karrooite (MgO5Ti2)
functional: PET-OMat (a learned potential that was trained on PBE), at its own relaxed structure and not DFT's
ΔEf: -2.99 eV per atom
experimental value: formation enthalpy = -2509 kJ/mol (298 K, NIST-JANAF thermochemical tables)